Simulation summary

When CsAu3Te2 in P-3m1, No. 164 is calculated with GGA-PBEsol, the bulk modulus B is 12 GPa. When HfMoN2 in P-6m2, No. 187 is calculated with GGA-PBE, the near-Fermi-level density of states (DOS, window half-width ≈ 0.2 eV) is 0.635 states/eV per atom and the average v_F is 2.847 10⁵ m/s. Measurements on TiH2 (I4/mmm) at ambient pressure find a volume of 7.25 Å³/atom (diffraction). We ran GGA-PBEsol on epsilon-TiH2 in I4/mmm (at 3 GPa) and found that its volume per atom is 6.8 Å³/atom. When LaZn in Pm-3m, No. 221 is calculated with LDA, the near-Fermi-level density of states (DOS, window half-width ≈ 0.2 eV) is 0.975 states/eV per atom and the average v_F is 4.531 10⁵ m/s. We ran r²SCAN on Al2NP in R-3m, No. 166 (remark: without LO-TO splitting) and found that its highest optical phonon frequency at Γ is 513 1/cm. When hexagonal Ti3Sn is calculated with BLYP (remark: doubtful: it includes the strain energy of another functional's geometry), the E_f is -0.14 eV atom⁻¹. In the lab, C (diamond, Fd-3m) at ambient pressure shows a smallest direct gap of 7.4 eV (298 K). When diamond (carbon) (at 12 GPa) is calculated with HSE06@PBE, the calculated direct band gap is 7.035 eV. When MgSiNi3 in Pm-3m, No. 221 is calculated with LDA, the E_f is 0.08 eV atom⁻¹. When BaPb3Se4 in Pm-3m, No. 221 is calculated with GGA-PBE, the bulk modulus B is 43 GPa. We ran AM05+SOC on WTiN in Pmn21, No. 31 and found that its near-Fermi-level density of states (DOS, window half-width ≈ 0.2 eV) is 0.497 states/eV per atom. We ran GGA-PBE on ordered InP0.5Sb0.5 in R3m, No. 160 (on the lattice of In2PAs) and found that its near-Fermi-level density of states (DOS, window half-width ≈ 0.2 eV) is 0.037 states/eV per atom. When Al2PSb in P3m1 (at 1 GPa) is calculated with HSE06@PBE, the calculated direct band gap is 0.927 eV. When CdSe (P63mc) is measured, the volume is 28.05 Å³/atom (diffraction). When CdSe in P63/mmc is calculated with PBE+D3, the volume per atom is 23.1 Å³/atom. We ran LDA on ScB2C2 in P4/mbm, No. 127 and found that its E_f is -0.45 eV atom⁻¹. We ran r²SCAN on AgCu2Al in P-3m1, No. 164 and found that its lowest zone-centre optic mode frequency (negative when imaginary) is 68.92 1/cm. In the lab, LiZnP (F-43m) at ambient pressure shows a volume of 16.08 Å³/atom (diffraction). When LiZnP in F-43m (at 4 GPa) is calculated with r²SCAN, the volume per atom is 14.7 Å³/atom. We ran GGA-PBEsol on osmium diphosphide in Immm, No. 71 and found that its near-Fermi-level density of states (DOS, window half-width ≈ 0.4 eV) is 0.457 states/eV per atom, its maximum zone-centre phonon frequency ω_max of the modelled cell is 389.2 1/cm, its ħω_p (directional average) is 7.211 eV and its direction-averaged ρλ is 8.678 10⁻¹⁶ Ω m². When LaRu2 in P6/mmm, No. 191 is calculated with PW91, the near-Fermi-level density of states (DOS, window half-width ≈ 0.2 eV) is 1.165 states/eV per atom and the average v_F is 3.182 10⁵ m/s. As measured, unstrained Li2S (Fm-3m) has a volume of 15.62 Å³/atom (diffraction). We ran AM05 on cubic lithium sulfide (+2.4% biaxial strain in the (111) plane) and found that its volume per atom is 15.9 Å³/atom. As measured, PbS (Fm-3m) at ambient pressure has a volume of 26.15 Å³/atom (diffraction). We ran r²SCAN on galena (lead(II) sulfide) in Fm-3m, No. 225 (at 2 GPa) and found that its volume per atom is 25.8 Å³/atom. When CsCl-type YRh is calculated with GGA-PBEsol, the bulk modulus B is 121 GPa. We ran r²SCAN on Hf2TaC2N in P3m1, No. 156 and found that its E_f is -1.23 eV atom⁻¹. We ran PET-OMat-S+D3(BJ) (machine-learned potential) on cadmium telluride (+1.5% biaxial strain in the (001) plane, other dimensions held) and found that its E(ε) − E(0) is 3.888 meV per atom and its avg. in-plane stress (+ = tension) is 1.180 GPa. We ran GGA-PBEsol on cassiterite (tin dioxide) (-3% biaxial strain in the (001) plane) and found that its relative change in the (001) interplanar spacing is 2.410 %. In experiments on Zr3Al (Pm-3m) at ambient pressure, the volume is 21.18 Å³/atom (diffraction). When L12 Zr3Al (at 6 GPa) is calculated with EAM (force field), the volume per atom is 21.0 Å³/atom. We ran SevenNet-0 (machine-learned potential) on HfWN2 in P-6m2, No. 187 and found that its bulk modulus B is 477 GPa. Experimentally, ZrC (Fm-3m) has a volume of 12.98 Å³/atom (298 K, diffraction). We ran LDA on rock-salt ZrC in Fm-3m and found that its volume per atom is 12.5 Å³/atom. When ordered BaSe0.5S0.5 in P4/mmm, No. 123 is calculated with HSE06@PBE, the calculated E_g is 2.80 eV. When ilmenite-type sodium niobate in R-3, No. 148 is calculated with GGA-PBEsol, the C44 is 28.33 GPa, the maximum zone-centre phonon frequency ω_max of the modelled cell is 778.8 1/cm, the VRH Poisson's ratio is 0.290, the longitudinal acoustic velocity (polycrystalline average) is 5.680 km s⁻¹, the shear sound speed (polycrystalline) is 3.087 km s⁻¹ and the θ_D^el is 438.3 K. In experiments on ZnO (P63mc), the band gap is 3.3 eV (adamantine, 300 K). We ran HSE06@PBE on zinc oxide and found that its calculated E_g is 2.57 eV. When ordered Ge0.5Si0.5C in R3m, No. 160 is calculated with GGA-PBEsol, the lattice constant a is 3.147 Å, the c-axis length is 16.15 Å, the calculated density is 4.486 g/cm3, the average nearest-neighbour interatomic distance is 1.764 Å, the shortest bond length from Si to its first coordination sphere is 1.928 Å and the longest Si bond length in the first coordination shell is 1.928 Å. We ran r²SCAN on sodium telluride in Fm-3m, No. 225 (-1% uniaxial strain along [001]) and found that its E(ε) − E(0) is 0.461 meV per atom and its axial stress under uniaxial loading (tensile positive) is -0.364 GPa.